Calculated properties

In experiments on HfSe2 (P-3m1), the smallest direct gap is 2.02 eV (1T, reflectivity). With GW (G0W0@LDA), we obtain for CdI2-type hafnium diselenide a theoretical smallest direct gap of 2.090 eV. Experimentally, unstrained HfO2 (phase not stated) has a smallest direct gap of 5.9 eV. Calculations on hafnia [#137] (+2% strain along [001], no Poisson relaxation) with GW (G0W0@PBE) yield a theoretical smallest direct gap of 6.366 eV.